Calculated properties

PET-OMAD-S (machine-learned potential) run on Sc2Pt3Si2 (Pbam), +2.25% biaxial strain in the (010) plane finished: volume per atom = 16 Å3/atom [experimental value: unstrained Sc2Pt3Si2 (Pbam): volume = 15.87 Å³/atom (298 K, diffraction)]
r2SCAN run on BaSnS2 (P21/c), +2% uniaxial strain along [010] finished: unit-cell edge length a = 6.125 Å, cell parameter along the b axis = 12.57 Å, lattice constant c = 6.292 Å, volumetric mass density = 4.419 g/cc, mean nearest-neighbour distance = 2.712 Å, shortest Ba nearest-neighbour distance = 3.166 Å [experimental value: BaSnS2 (monoclinic, P21/c): a = 6.092, b = 12.162, c = 6.246 Å (P21/c setting, powder XRD, on the paper's own axes); unstrained BaSnS2 (monoclinic, P21/c): density = 4.6298 g/cm³ (from X-ray cell)]
PBE run on Ge2 N2 O1 (Cmc2₁, orthorhombic) finished: unit-cell edge length a = 9.436 Å, cell parameter along the b axis = 5.843 Å, lattice constant c = 5.182 Å, volumetric mass density = 4.400 g/cc, mean nearest-neighbour distance = 1.806 Å, shortest Ge–X distance (X any atom) = 1.782 Å [experimental value: a = 9.312, b = 5.755, c = 5.105 Å (time-of-flight neutron diffraction, on the paper's own axes)]
PBE run on intermetallic Y₃Fe₃Ga₈ (Immm, orthorhombic) finished: net spin moment = 0.0 μB per atom